r2SCAN+rVV10 run on In8AlAs9 (Cmc21) finished: average volume per atom = 27.4 Å³/atom
r2SCANh run on monoclinic Cu16Zn7PdSi8Te16S16 (P2) finished: average volume per atom = 21.9 Å³/atom
r²SCAN run on monoclinic Cu6IrO8 (C2/m) finished: average volume per atom = 10.5 Å³/atom
r²SCAN run on triclinic BAs3N (P1) finished: average volume per atom = 22.7 Å³/atom
r²SCAN run on hexagonal RhAl2Si (P6_3/mmc) finished: average volume per atom = 14.7 Å³/atom
r²SCAN run on MnReO5 (I-4) finished: average volume per atom = 13.9 Å³/atom
HSE06 run on cubic Bi13O20 (P23) finished: average volume per atom = 16.8 Å³/atom; vs experimental value: Bi13O20 (I23): volume 16.32 Å³/atom (diffraction)
r²SCAN run on cubic HgAl2O4 (Fd-3m) finished: average volume per atom = 10.8 Å³/atom
r2SCAN+rVV10 run on trigonal Be8Hf9Te8 (P-3m1) finished: average volume per atom = 20.7 Å³/atom
r2SCAN+rVV10 run on triclinic CsLiSn2 (P1) finished: average volume per atom = 34.7 Å³/atom
r²SCAN run on Fe3Ga2 (R-3m) finished: average volume per atom = 13.7 Å³/atom
HSE06 run on rhombohedral HfSnO3 (R-3) finished: average volume per atom = 19.5 Å³/atom
r2SCANh run on monoclinic Zn2Ta2O7 (C2/m) finished: average volume per atom = 13.4 Å³/atom
HSE06 run on double perovskite Ba2YBiO6 (Fm-3m) finished: average volume per atom = 15.8 Å³/atom; vs experimental value: volume 15.73 Å³/atom (diffraction)
HSE06 run on Fe3Al2Si3O12 garnet finished: average volume per atom = 9.6 Å³/atom; vs experimental value: volume 9.57 Å³/atom (293 K, diffraction)
r²SCAN run on monoclinic thallium thiogallate (C2/c) finished: average volume per atom = 25.2 Å³/atom
r²SCAN run on PrPaO4 (C2/m) finished: average volume per atom = 13.9 Å³/atom
r²SCAN run on orthorhombic Fe2N (diiron nitride) (Pnnm) finished: average volume per atom = 10.0 Å³/atom; vs experimental value: Fe2N (P-31m): volume 9.75 Å³/atom (diffraction)
r²SCAN run on Mg9In2O12 (C2/m) finished: average volume per atom = 10.3 Å³/atom
r2SCAN+U run on Sr10CoFe4Mo5O30 (P-1) finished: average volume per atom = 12.5 Å³/atom
r²SCAN run on cubic Ni7Pt (Fm-3m) finished: average volume per atom = 11.3 Å³/atom
r²SCAN run on hexagonal CaYAl (P6_3/mmc) finished: average volume per atom = 27.5 Å³/atom
r²SCAN run on rhombohedral Li6SrHf2Zr2N8 (R-3m) finished: average volume per atom = 10.9 Å³/atom
r2SCAN+rVV10 run on trigonal HgCd2F6 (P-3m1) finished: average volume per atom = 13.2 Å³/atom
r²SCAN run on Ag6As4O13F (Cm) finished: average volume per atom = 15.8 Å³/atom
r2SCAN+rVV10 run on monoclinic PdTe5 (P2/m) finished: average volume per atom = 28.6 Å³/atom
r²SCAN run on monoclinic ScAlSe3 (C2/m) finished: average volume per atom = 24.5 Å³/atom
r²SCAN run on Ca3Cd(O2)4 (P2) finished: average volume per atom = 12.6 Å³/atom
r²SCAN run on hexagonal Pt2B (P6_3/mmc) finished: average volume per atom = 12.8 Å³/atom
r2SCAN+U run on triclinic NaTi7V7O24(SO4) (P1) finished: average volume per atom = 12.3 Å³/atom
r²SCAN run on tetragonal MnFe2Co (I4/mmm) finished: average volume per atom = 11.7 Å³/atom
r²SCAN run on cubic Ag2TeO4 (silver(I) tellurate) (Fd-3m) finished: average volume per atom = 14.8 Å³/atom